Computed values

- Ni2TiSn [Fm-3m]: revPBE+D3 enthalpy of formation -0.51 eV per atom [observed: formation enthalpy -187 kJ/mol (298 K, direct reaction calorimetry)]
- pyrite-type MnTe2 [Pa-3]: HSEsol enthalpy of formation -0.51 eV per atom [observed: formation enthalpy -125.6 kJ/mol]
- zabuyelite (Li2CO3): BEEF-vdW, with its ensemble's spread enthalpy of formation -1.95 eV per atom [observed: formation enthalpy -1215.9 kJ/mol, or -2.1003 eV/atom (298 K)]
- Hg2SO4 [P2/c]: vdW-DF-cx enthalpy of formation -0.97 eV per atom [observed: formation enthalpy -740 kJ/mol (298.15 K, CODATA evaluation of measurements)]
- AuCl3 [P21/c]: r²SCAN+rVV10 enthalpy of formation -0.46 eV per atom [observed: formation enthalpy -28.3 kcal/mol (298 K)]
- FeTe2O5Br [#14]: revTPSS enthalpy of formation -0.99 eV per atom
- goslarite (ZnSO4·7H2O): r²SCAN+D3 enthalpy of formation -1.20 eV per atom [observed: formation enthalpy -735.79 kcal/mol for ZnSO4(H2O)7 (298 K)]
- Cs2HgSn3Se8 [#19]: GGA-PBEsol enthalpy of formation -0.58 eV per atom
- Sr4V2O4(Se2O5)(SeO3)4 [Fdd2]: GGA-PBE enthalpy of formation -1.78 eV per atom
- ErCl3 [#12]: optB88-vdW enthalpy of formation -2.55 eV per atom [observed: formation enthalpy -2.486 eV/atom]
- B2 LaMg [Pm-3m]: HSE06+D3 enthalpy of formation -0.15 eV per atom [observed: formation enthalpy -24.3 kJ/mol (β-brass type, 292 K)]
- C14 TiMn2: PET-OMat (a learned potential that was trained on PBE), at its own relaxed structure and not DFT's enthalpy of formation -0.27 eV per atom [observed: formation enthalpy -0.2997 eV/atom (298 K, drop calorimetry)]
- Cs2MgSn3Se8 [#19]: r²SCAN enthalpy of formation -0.89 eV per atom
- spinel CdCr2S4 [Fd-3m]: r²SCAN+D4 enthalpy of formation -1.05 eV per atom
- NaAsS2 [#14]: r²SCANh enthalpy of formation -0.72 eV per atom
- beta-MgMoO4 [C2/m]: RPBE enthalpy of formation -2.22 eV per atom [observed: formation enthalpy -1400.8 kJ/mol (298 K)]